Ta3W2Mo (Cmmm) by r2SCAN+SOC => V/N 16.7 A^3/atom
ordered CdAl0.5Ga0.5BiTe (Pm) by SevenNet-0 (machine-learned potential) => V/N 35.2 A^3/atom
YSi (yttrium monosilicide) (P21/m) by PBEsol => V/N 21.1 A^3/atom
CoPS (P21/c) by r2SCAN => V/N 13.4 A^3/atom
KNaNb2O6 (P4/mmm) by HSE06 => V/N 12.4 A^3/atom
HfSb2Ta (P21) by r2SCAN => V/N 20.9 A^3/atom
In (indium) (P63/m) by PBEsol => V/N 27.3 A^3/atom [experiment: In (I4/mmm): volume 26.14 Å³/atom (diffraction)]
Fe2Ni3Pd2Pt3 (P1) by EAM (force field) => V/N 12.8 A^3/atom
Au3Ga2Sr (P6/mmm) by PBEsol => V/N 20.0 A^3/atom
FePbRh4SnZn (I-4m2) by MACE-MPA-0 (machine-learned potential) => V/N 15.8 A^3/atom
BiInO2Sc (I4mm) by MS1 => V/N 18.4 A^3/atom
ordered Mg0.875Zn0.125Se0.125Te0.875 (Pmm2) by r2SCAN => V/N 32.1 A^3/atom
MnTe4 (P4/mcc) by PBEsol (remark: not the ground state) => V/N 27.1 A^3/atom
AgAs2Au2K3 (C2/m) by PBEsol+D3 => V/N 25.5 A^3/atom
Ni3Sn (Pmmn) by MACE-MPA-0 (machine-learned potential) => V/N 12.9 A^3/atom [experiment: Ni3Sn (Fm-3m): volume 13.37 Å³/atom (diffraction)]
As2MoTa (P-3m1) by MACE-MPA-0 (machine-learned potential) => V/N 16.6 A^3/atom